Calculated properties

compound  symmetry  system  measured  theory  result
In<sub>3</sub>Ga<sub>5</sub>Se<sub>6</sub>S<sub>2</sub>  P3m1  +1% biaxial strain in the (0001) plane  -  rev-vdW-DF2  volume 26.4 Å³ per atom
tetragonal HfO<sub>2</sub>  -  +2.4% uniaxial strain along [001], other dimensions held  -  MACE-MPA-0+D3(BJ) (machine-learned potential)  energy relative to the unstrained cell 5.377 meV/atom; uniaxial stress, positive in tension 6.144 GPa
BaMnZn<sub>2</sub>  P4/mmm  spins ferromagnetic  -  LAK  magnetic moment 0.98 μB per atom
Ga<sub>2</sub>B<sub>3</sub>N<sub>4</sub>P  Imm2  -  -  DFT-PBEsol  electron effective mass 0.41 electron masses
Ga<sub>2</sub>AlN<sub>3</sub>  P3m1  -  -  DFT (r2SCAN)  hole mass (harmonic mean over directions) 0.484 m_e
YAlGa2N4  Cm  -  -  PET-OMAD-S (machine-learned potential)  volume 10.4 Å³ per atom
In<sub>6</sub>P<sub>5</sub>Sb  Cm  +0.5% uniaxial strain along [100]  -  PET-OMAD-S (machine-learned potential)  volume 26.8 Å³ per atom
Cs<sub>3</sub>KAg<sub>2</sub>Sb<sub>2</sub>  Pm  -  -  PET-OMat-S (machine-learned potential)  bulk modulus 13 GPa
Mn<sub>3</sub>Fe<sub>3</sub>Sn<sub>2</sub>  P-6m2  -  -  MACE-MPA-0 (machine-learned potential)  volume 14.4 Å³ per atom
SnGeO<sub>4</sub>  Pmn2<sub>1</sub>  -2% biaxial strain in the (010) plane  -  DFT-PBE  longest distance from O to its first shell of neighbours 2.112 Å
MoPt<sub>2</sub>Si<sub>3</sub>  Pmc2<sub>1</sub>  -0.5% uniaxial strain along [001]  -  DFT-PBEsol  calculated band gap 0.00 eV
NaF  F-43m  -  NaF (Fm-3m): optical gap 10.6 eV (lowest absorption peak)  hybrid DFT (HSE06)  calculated smallest direct gap 7.865 eV